trigonal RbLiSO (P3m1) | SevenNet-0 (machine-learned potential) | elastic constant C$_{11}$ 32.33 GPa | elastic constant C$_{12}$ 33.27 GPa | elastic constant C$_{13}$ 17.16 GPa | elastic constant C$_{33}$ 44.13 GPa | elastic constant C$_{44}$ -22.10 GPa
monoclinic RuNiGeSi (Pm) | LDA | heat of formation -0.48 eV atom⁻¹
hexagonal MoFe$_{6}$Co (P$\bar{6}$m2) | MACE-MPA-0 (machine-learned potential) | G$_{H}$ 13.83 GPa | Hill Young's modulus E$_{H}$ 39.26 GPa | elastic constant C$_{11}$ 122.7 GPa | elastic constant C$_{12}$ 121.5 GPa | elastic constant C$_{13}$ 21.08 GPa | elastic constant C$_{33}$ 161.5 GPa
β-antimony tetroxide, uniaxial strain ∥ [001]: +1.6% | PBEsol+D3(BJ) (remark: doubtful) | hole effective mass (harmonic mean over directions) 2.478 m0
tetragonal ordered Ba$_{0.5}$Ca$_{0.5}$HfO$_{3}$ (P4/mmm) | MACE-MPA-0 (machine-learned potential) | B$_{0}$ 164 GPa
PtNi3Si8 (P4/mmm) | PW91 | average DOS within approximately ±0.4 eV of the Fermi level 0.299 states/eV per atom
monoclinic copper diselenite (CuSe$_{2}$O$_{5}$) (C2/c), biaxial ε$_{∥}$ = +0.75%, (010) plane | rev-vdW-DF2 (remark: not the ground state) | mean atomic volume 13.9 Å^3/atom [lab value: unstrained CuSe2O5 (C2/c): volume 13.97 Å³/atom (292 K, diffraction)]
orthorhombic Pb$_{2}$SbNbO$_{6}$ (Amm2), biaxial ε$_{∥}$ = +1%, (010) plane | PBE | a-axis lattice constant 8.079 Å | b lattice parameter 6.202 Å | c 7.829 Å | density ρ 6.138 g/cm^3 | mean NN distance 2.003 Å | shortest O–neighbor distance in the first coordination shell 1.827 Å
CdMnSe2 (Cm), +1.6% biaxial strain in the (010) plane | LAK | largest local spin magnetic moment μ$_{spin}$ 4.367 Bohr magnetons
orthorhombic TaNbCN (Pmm2) | PBEsol | mean atomic volume 11.0 Å^3/atom
orthorhombic ordered Ga$_{0.75}$Al$_{0.25}$As (Amm2) | r²SCAN | hole effective mass (harmonic mean over directions) 0.152 m0
Sn2S3Se (Pmc21) | r2SCAN+D3(BJ) | theoretical minimum direct band gap 1.130 eV
tetragonal ordered ZnSe$_{0.5}$Te$_{0.5}$ (P$\bar{4}$m2) | PBEsol | density ρ 5.569 g/cm^3 | mean NN distance 2.508 Å | a-axis lattice constant 4.148 Å | c 5.846 Å | average of the 4 shortest interatomic distances from the Zn site 2.539 Å
monoclinic ordered Zr$_{0.5}$Ti$_{0.5}$O$_{2}$ (P2/c) | r²SCAN | CBM effective mass 0.76 m0
Li2TiMoO4 (lithium titanium molybdenum oxide) (P-6m2) | SevenNet-l3i5 (machine-learned potential) (remark: without LO-TO splitting) | top zone-centre optical mode 746 cm⁻¹
rhombohedral LaGaSc$_{2}$O$_{6}$ (R3), in the LaGaAl$_{2}$O$_{6}$ lattice | PBE | G$_{H}$ 84.40 GPa | Hill Young's modulus E$_{H}$ 228.8 GPa | elastic constant C$_{11}$ 417.8 GPa | elastic constant C$_{12}$ 248.3 GPa | elastic constant C$_{13}$ 194.3 GPa
hexagonal manganese telluride (MnTe) (P6$_{3}$/mmc), biaxial ε$_{∥}$ = +1.5%, (11$\bar{2}$0) plane | PBEsol | mean atomic volume 21.9 Å^3/atom [lab value: unstrained MnTe (P63/mmc): volume 25.25 Å³/atom (diffraction)]
trigonal CdCu$_{3}$O$_{4}$ (P3m1) | r²SCAN | average DOS within approximately ±0.2 eV of the Fermi level 0.665 states/eV per atom | spin polarisation of the electronic states near the Fermi level -86.29 % | largest local spin magnetic moment μ$_{spin}$ 0.647 Bohr magnetons
hexagonal Pt$_{2}$Ge (P6$_{3}$/mmc), at a pressure of 1.5 GPa | PBEsol | mean atomic volume 15.1 Å^3/atom
orthorhombic Al$_{3}$AsSb$_{2}$ (Imm2), biaxial ε$_{∥}$ = -1%, (001) plane | PBE0@PBE | theoretical minimum direct band gap 2.413 eV
hexagonal Rb$_{3}$Bi | PET-MAD-S 1.6 (machine-learned potential) | mean atomic volume 49.3 Å^3/atom
orthorhombic K$_{2}$CuSb (Cmcm), biaxial ε$_{∥}$ = -1%, (001) plane | r²SCAN | a-axis lattice constant 10.44 Å | b lattice parameter 7.817 Å | c 6.301 Å | density ρ 3.402 g/cm^3 | mean NN distance 2.995 Å | shortest Sb–neighbor distance in the first coordination shell 2.497 Å
hexagonal close-packed rhenium, at a pressure of 5 GPa | r²SCAN | a-axis lattice constant 2.745 Å | c 4.451 Å | density ρ 21.29 g/cm^3 | mean NN distance 2.732 Å | shortest Re–neighbor distance in the first coordination shell 2.732 Å | maximum distance from Re to its first-shell neighbors 2.745 Å [lab value: Re (hcp, P63/mmc) at ambient pressure: a = 2.761, c = 4.458 Å (293 K), density 21.03 g/cm³]
MoRu (P-6m2) | LDA | mean atomic volume 14.0 Å^3/atom
cubic Be$_{15}$Gd$_{6}$Pd$_{8}$ (Fm$\bar{3}$m) | PBE+U | net spin moment 1.57 μB per atom
hexagonal CaZrAg$_{2}$Pb$_{2}$ (P$\bar{6}$2m) | PBE | a-axis lattice constant 7.352 Å | c 9.359 Å | density ρ 8.658 g/cm^3 | mean NN distance 2.963 Å | shortest Pb–neighbor distance in the first coordination shell 2.863 Å | maximum distance from Pb to its first-shell neighbors 3.290 Å
tetragonal ordered Ti$_{0.5}$Hf$_{0.5}$C (P4/mmm) | PBE | elastic constant C$_{33}$ 509.4 GPa | elastic constant C$_{44}$ 165.6 GPa | direction-averaged ω$_{p}$ 3.481 eV | basal-plane Drude plasma energy ħω_p 3.454 eV | Drude plasma frequency for light polarized along c 3.535 eV | directionally averaged resistivity–mean free path product 25.47 10⁻¹⁶ Ω m²
4H-SiC (P63mc), +2% biaxial strain in the (0001) plane | PET-OMat-S (machine-learned potential) | ΔE vs. the undeformed cell 14.42 meV atom⁻¹ | average in-plane stress (tensile positive) 10.53 GPa
rhombohedral ordered YSc$_{0.5}$In$_{0.5}$N$_{2}$ (R3m) | SevenNet-0+D3(BJ) (machine-learned potential) | elastic constant C$_{44}$ 77.42 GPa | Poisson's ratio (Voigt–Reuss–Hill average) 0.289 | longitudinal wave speed c$_{L}$ in a polycrystal 6.586 km s⁻¹ | v$_{t}$ (polycrystal) 3.585 km s⁻¹ | elastic Debye temperature θ$_{D}$ 504.3 K
NbMoTe$_{4}$, atomically thin sheet, biaxially strained in plane by +1% | LDA | work function Φ 5.29 eV
orthorhombic ordered Cd$_{0.5}$Zn$_{0.5}$S (Ima2) | Stillinger-Weber (force field) | mean atomic volume 22.2 Å^3/atom
monoclinic ScYN$_{2}$ (C2) | PBEsol (remark: doubtful: the gap is so narrow that the bands may be crossed or inverted) | theoretical minimum direct band gap 0.565 eV